DFT results

α-alumina; PBE+D3; compression modulus 239 GPa; vs expt.: bulk modulus = 254 GPa (corundum (α), 300 K, ruby, 0.05 mol% Cr3+, to 9 GPa)
perovskite KNiF3 in Pm-3m; optB88-vdW; volume per atom 13.0 Å^3/atom
Bi2Mg2Ca in P-3m1; RPBE; volume per atom 31.9 Å^3/atom; vs expt.: volume = 29.76 Å³/atom (diffraction)
rock-salt TiC in Fm-3m, on the r2SCAN structure; RPA (remark: from hcp Ti); formation energy -0.91 eV atom⁻¹; vs expt.: formation enthalpy = -179.6 kJ/mol (B1, 298 K)
CdEr2S4 in Fd-3m; DFT (PBEsol) (remark: 4f levels left out); computed min. direct gap 0.97 eV; vs expt.: optical gap = 1.8 eV (spinel, approximate, optical absorption)
B2 MgLa in Pm-3m; PBE0; length of lattice vector a 3.980 angstrom; vs expt.: a = 3.97 Å (CsCl type)
WOCl4 in I4; PBE+U (remark: the highest polar mode's); zone-centre transverse optical phonon frequency 799 cm⁻¹
zinc blende ZnSe in F-43m; DFT (LDA); compression modulus 72 GPa; vs expt.: bulk modulus = 61.8 GPa
BaMn2As2 (barium manganese arsenide) in I4/mmm; SCAN; formation energy -0.93 eV atom⁻¹
zinc blende indium arsenide in F-43m; HSE06+D3; elastic modulus C33 91.1 GPa; elastic modulus C44 42.3 GPa; elastic modulus C66 42.3 GPa; vs expt.: C44 = 39.6 GPa (single crystal, 300 K)
SbSBr (antimony sulfobromide) in Pnma; r2SCANh; volume per atom 28.3 Å^3/atom; vs expt.: volume = 26.01 Å³/atom (diffraction)
wurtzite BeO in P63mc; B3LYP; compression modulus 221 GPa; vs expt.: bulk modulus = 212 GPa